At the PBE level, Al₅Cu₂ [#194] shows a theoretical density of 4.101 g/cm3, a mean nearest-neighbour (NN) spacing of 2.498 Å, a lattice parameter a of 7.908 Å, a c lattice constant of 7.835 Å and a mean radius of the first coordination shell around the copper site of 2.680 Å.
According to PBE, ThCr2Si2-type Co₂BaAs₂ [#139] (ferromagnetic (100) planes stacked antiferromagnetically) has a theoretical density of 6.852 g/cm3 and a mean nearest-neighbour (NN) spacing of 2.540 Å.
At the PBEsol level, TiN (under uniaxial strain of -1.5% in the [001] direction) shows a theoretical density of 5.589 g/cm3, a mean nearest-neighbour (NN) spacing of 2.070 Å, a shortest bond length from Ti to its first coordination sphere of 2.070 Å, a first-shell Ti bond distance (max.) of 2.107 Å and a mean transverse strain ε_trans of 0.239 %. When unstrained TiN (face-centred cubic, Fm-3m) is measured, the density is 5.4 g/cm³ (298 K).
According to PBE, NbSiC₂ [#160] has a theoretical density of 4.858 g/cm3, a mean nearest-neighbour (NN) spacing of 1.968 Å, a lattice parameter a of 3.208 Å, a c lattice constant of 16.69 Å and an average distance from the Nb site to its 4 nearest neighbors of 2.085 Å.
At the PBEsol level, beta-Mg₃As₂ [#164] shows a theoretical density of 3.523 g/cm3, a mean nearest-neighbour (NN) spacing of 2.664 Å, a lattice parameter a of 4.259 Å, a c lattice constant of 6.683 Å and an average distance from the As site to its 7 nearest neighbors of 2.752 Å. When it is measured, a = 4.264, c = 6.738 Å (La2O3 type). When Mg3As2 (Mn2O3 type, Ia-3) is measured, the density is 3.138 g/cm³ (X-ray).
At the PBEsol level, TiHf₂C₃ [#71] shows a theoretical density of 10.61 g/cm3, a mean nearest-neighbour (NN) spacing of 2.235 Å, a lattice parameter a of 3.192 Å, a cell parameter along the b axis of 4.521 Å, a c lattice constant of 9.562 Å and an average distance from the Ti site to its 6 nearest neighbors of 2.232 Å.
At the r2SCAN level, SnMo [#198] shows a theoretical density of 9.612 g/cm3, a mean nearest-neighbour (NN) spacing of 2.680 Å, a lattice parameter a of 5.294 Å and an average distance from the Sn site to its 13 nearest neighbors of 3.038 Å.
According to rev-vdW-DF2, α-MoO₃ [#62] has a theoretical density of 4.679 g/cm3, a mean nearest-neighbour (NN) spacing of 1.770 Å, a lattice parameter a of 14.14 Å, a cell parameter along the b axis of 3.703 Å, a c lattice constant of 3.903 Å and a minimum pair distance r_min around Mo sites of 1.684 Å. As measured, it has a density of 4.7 g/cm³ (given as relative density) and a = 3.958, b = 13.864, c = 3.698 Å (orthorhombic layered alpha, powder XRD, on the paper's own axes).
At the PBEsol level, PtAl [#166] shows a theoretical density of 12.51 g/cm3, a mean nearest-neighbour (NN) spacing of 2.626 Å, a lattice parameter a of 2.900 Å, a c lattice constant of 12.13 Å and an average distance from the Al site to its 12 nearest neighbors of 2.763 Å. Experiment gives PtAl (P213) a density of 12.8 g/cm³ (X-ray).
According to rev-vdW-DF2, PtGeO2 [P4mm] has a theoretical density of 8.922 g/cm3, a mean nearest-neighbour (NN) spacing of 2.076 Å, a lattice parameter a of 3.925 Å, a c lattice constant of 3.620 Å and an average distance from the Pt site to its 4 nearest neighbors of 2.020 Å.
At the PBEsol level, Zr₂HfSiS₈ [#25] shows a theoretical density of 4.763 g/cm3, a mean nearest-neighbour (NN) spacing of 2.530 Å, a lattice parameter a of 4.582 Å, a cell parameter along the b axis of 6.148 Å, a c lattice constant of 7.988 Å and an average distance from the Si site to its 8 nearest neighbors of 2.584 Å.
At the PBEsol level, GaLiO₂ [#92] shows a theoretical density of 4.023 g/cm3, a mean nearest-neighbour (NN) spacing of 1.863 Å, a lattice parameter a of 5.301 Å, a c lattice constant of 6.386 Å and an average distance from the Ga site to its 4 nearest neighbors of 1.852 Å. Experiment gives GaLiO2 (orthorhombic, class 2mm, Pna21) a density of 4.19 g/cm³.
According to PBEsol, V₂Se₅ [#139] (6 GPa) has a theoretical density of 5.135 g/cm3, a mean nearest-neighbour (NN) spacing of 2.273 Å, a shortest bond length from Se to its first coordination sphere of 2.169 Å, a first-shell Se bond distance (max.) of 2.351 Å and a relative volume variation of -31.39 %.
According to rev-vdW-DF2, Cr4OTe3Cl4 [Pmm2] has a theoretical density of 4.612 g/cm3, a mean nearest-neighbour (NN) spacing of 2.375 Å, a lattice parameter a of 3.362 Å, a cell parameter along the b axis of 5.449 Å, a c lattice constant of 14.71 Å and an average distance from the Te site to its 4 nearest neighbors of 2.732 Å.
According to PBEsol, Mg₂BaS₃ [#63] has a theoretical density of 3.091 g/cm3, a mean nearest-neighbour (NN) spacing of 2.540 Å, a lattice parameter a of 9.029 Å, a cell parameter along the b axis of 11.83 Å, a c lattice constant of 5.677 Å and an average distance from the Mg site to its 4 nearest neighbors of 2.426 Å.
At the PBEsol level, half-Heusler PtYSb (+1% isotropic strain within the (001) plane) shows a theoretical density of 9.567 g/cm3, a mean nearest-neighbour (NN) spacing of 2.839 Å, a shortest bond length from Sb to its first coordination sphere of 2.839 Å, a first-shell Sb bond distance (max.) of 2.839 Å and a relative change in the (001) interplanar spacing of -0.820 %.
According to PBEsol, Al₃InN₄ [#6] has a theoretical density of 4.501 g/cm3, a mean nearest-neighbour (NN) spacing of 1.914 Å, a lattice parameter a of 5.194 Å, a cell parameter along the b axis of 3.200 Å, a c lattice constant of 5.590 Å and a lattice angle β of the conventional cell of 90.33 °.
At the LDA level, GeSn₃ [#10] shows a theoretical density of 5.766 g/cm3, a mean nearest-neighbour (NN) spacing of 2.647 Å, a lattice parameter a of 7.678 Å, a cell parameter along the b axis of 4.431 Å, a c lattice constant of 7.706 Å and a lattice angle β of the conventional cell of 109.6 °.
At the PBEsol level, MgO [P42/mnm] shows a theoretical density of 2.697 g/cm3, a mean nearest-neighbour (NN) spacing of 1.954 Å, a lattice parameter a of 5.506 Å, a c lattice constant of 3.275 Å and an average distance from the Mg site to its 4 nearest neighbors of 1.976 Å. Experiment gives MgO (periclase, Fm-3m) a density of 3.58 g/cm³ (298 K).
According to PBEsol, AgMo₄ [#139] has a theoretical density of 10.37 g/cm3, a mean nearest-neighbour (NN) spacing of 2.673 Å, a lattice parameter a of 3.164 Å, a c lattice constant of 15.74 Å and an average distance from the Mo site to its 14 nearest neighbors of 2.906 Å.
At the r2SCAN level, PbGe₂S₃ [#71] shows a theoretical density of 5.625 g/cm3, a mean nearest-neighbour (NN) spacing of 2.705 Å, a lattice parameter a of 3.927 Å, a cell parameter along the b axis of 5.633 Å, a c lattice constant of 11.97 Å and an average distance from the S site to its 6 nearest neighbors of 2.809 Å.
At the PBE level, Si5GeP8 [Pm] shows a theoretical density of 2.641 g/cm3, a mean nearest-neighbour (NN) spacing of 2.254 Å, a lattice parameter a of 9.608 Å, a cell parameter along the b axis of 3.606 Å, a c lattice constant of 9.631 Å and a lattice angle β of the conventional cell of 119.7 °.
According to PBE, TiBaO₂ [#160] has a theoretical density of 4.912 g/cm3, a mean nearest-neighbour (NN) spacing of 2.081 Å, a lattice parameter a of 3.578 Å, a c lattice constant of 19.86 Å and an average distance from the Ti site to its 4 nearest neighbors of 2.014 Å.
According to PBE, MoZr₃Si₄ [#6] has a theoretical density of 5.949 g/cm3, a mean nearest-neighbour (NN) spacing of 2.567 Å, a lattice parameter a of 5.220 Å, a cell parameter along the b axis of 3.786 Å, a c lattice constant of 6.808 Å and a lattice angle β of the conventional cell of 91.27 °.
At the rev-vdW-DF2 level, WTa₄N₄Cl₄ [#156] shows a theoretical density of 8.165 g/cm3, a mean nearest-neighbour (NN) spacing of 2.215 Å, a lattice parameter a of 3.119 Å, a c lattice constant of 26.69 Å and an average distance from the W site to its 3 nearest neighbors of 2.429 Å.
At the PBE level, ZrHfO₄ [#14] shows a theoretical density of 7.172 g/cm3, a mean nearest-neighbour (NN) spacing of 2.099 Å, a lattice parameter a of 5.859 Å, a cell parameter along the b axis of 4.880 Å, a c lattice constant of 5.858 Å and a lattice angle β of the conventional cell of 112.7 °.
At the r2SCAN level, MoZrTa₂C₂ [#156] shows a theoretical density of 11.22 g/cm3, a mean nearest-neighbour (NN) spacing of 2.192 Å, a lattice parameter a of 3.136 Å, a c lattice constant of 9.959 Å and an average distance from the Zr site to its 3 nearest neighbors of 2.283 Å.
At the rev-vdW-DF2 level, Sn₄SSe₃ [#6] shows a theoretical density of 5.804 g/cm3, a mean nearest-neighbour (NN) spacing of 2.740 Å, a lattice parameter a of 4.426 Å, a cell parameter along the b axis of 4.158 Å, a c lattice constant of 11.57 Å and a lattice angle β of the conventional cell of 90.05 °.
At the PBEsol level, FeHfH₂ [#65] (remark: doubtful) shows a theoretical density of 11.79 g/cm3, a mean nearest-neighbour (NN) spacing of 1.886 Å, a lattice parameter a of 6.325 Å, a cell parameter along the b axis of 7.170 Å, a c lattice constant of 2.937 Å and an average distance from the Hf site to its 7 nearest neighbors of 2.142 Å.
At the PBE level, HfGeO₄ [#115] shows a theoretical density of 8.008 g/cm3, a mean nearest-neighbour (NN) spacing of 1.964 Å, a lattice parameter a of 3.463 Å, a c lattice constant of 5.448 Å and an average distance from the Ge site to its 4 nearest neighbors of 1.936 Å.
According to PBE, AlIn₂P₃ [#164] (P-3m1-ordered, unlike-pair fraction 17%) has a theoretical density of 4.946 g/cm3, a mean nearest-neighbour (NN) spacing of 2.665 Å, a lattice parameter a of 3.816 Å and a c lattice constant of 18.61 Å.
According to PBE+D3(BJ), SnTaSe₄ [#164] has a theoretical density of 7.306 g/cm3, a mean nearest-neighbour (NN) spacing of 2.657 Å, a lattice parameter a of 3.648 Å, a c lattice constant of 12.14 Å and an average distance from the Ta site to its 6 nearest neighbors of 2.632 Å.